DFT results

PBE run on N7Ti4V2Zr (space group R3m, No. 160), (0001) biaxial strain, ε = +2% finished: strain normal to the (0001) plane = -1.581 %
PET-MAD-S 1.6 (machine-learned potential) run on AsCuPtS2 (space group Cmc2_1, No. 36), -2.4% [010] uniaxial strain finished: volume = 17.5 Å³/atom [lab value: unstrained AsCuPtS2 (Cmc21): volume = 17.45 Å³/atom (diffraction)]